DFT results

Within DFT (PBEsol), CsCl-type MgAg is found to have an intrinsic resistivity at 300 K of 4 μΩ-cm. As measured, it has a resistivity of 4.873 μΩ cm.

Within DFT (PBEsol), L12 Au3Cu is found to have an intrinsic resistivity at 300 K of 5 μΩ-cm. Measurements on Au3Cu (Pm-3m) find a resistivity of 3.7 μΩ cm (ordered L1_2, 298 K, phonon part only, residual resistivity subtracted).

Within DFT (PBEsol), HfTaC2 (space group P4/mmm, tetragonal) (m/n superlattice, m = 1, n = 1) (remark: doubtful) is found to have an intrinsic resistivity at 300 K of 15 μΩ-cm.

Within DFT (PBEsol), α-NiS (space group P63/mmc, hexagonal) (under uniaxial strain of -1.6% in the [1-100] direction) is found to have an intrinsic resistivity at 300 K of 40 μΩ-cm.

B2 YZn was studied in r2SCAN meta-GGA, where its intrinsic resistivity at 300 K equals 40 μΩ-cm. Experiment gives it a resistivity of 30 μΩ cm (β' (ordered beta-brass type), single crystal, 298 K, approximate value).

Within r2SCAN meta-GGA, 3R-CaSi2 (space group R-3m) (+2.4% uniaxial strain along [1-100]) (remark: doubtful) is found to have an intrinsic resistivity at 300 K of 38 μΩ-cm. When unstrained CaSi2 (3-layer polytype, R-3m) is measured, the resistivity is 33.2 μΩ cm (polycrystal, 273 K).

AlB2-type MgB2 (space group P6/mmm, hexagonal) (under uniaxial strain of -0.8% in the [0001] direction) was studied in DFT (PBEsol), where its intrinsic resistivity at 300 K equals 6 μΩ-cm. Experiment gives unstrained MgB2 (P6/mmm) a resistivity of 16 μΩ cm (single crystal, 270 K, approximate).

TiTaRhAl (space group P4mm, tetragonal) was studied in DFT (PBEsol), where its intrinsic resistivity at 300 K equals 41 μΩ-cm.